Computed values

## zinc-blende BeTe, at 4 GPa
DFT-PBEsol results
polycrystalline shear modulus in the Voigt-Reuss-Hill approximation: 44.31 GPa
aggregate Young's modulus Y (VRH): 111.5 GPa
C11: 118.8 GPa
C12: 55.60 GPa
C44: 55.56 GPa
measured: BeTe (F-43m): C11 = 89 GPa (film, Raman frequencies of folded acoustic phonons)